Computed values

| Formula | Symmetry | measured | Theory | Bulk elastic modulus [GPa] |
|---|---|---|---|---|
| hexagonal Nb3Te4 | P6_3/m | bulk modulus 70 GPa (synchrotron powder X-ray diffraction in a diamond anvil cell) | DFT (LDA) | 73 |
| tetragonal Sr2IrO4 | I4_1/acd | bulk modulus 162 GPa (20 K, synchrotron powder XRD in a diamond anvil cell with helium) | DFT-r2SCAN | 142 |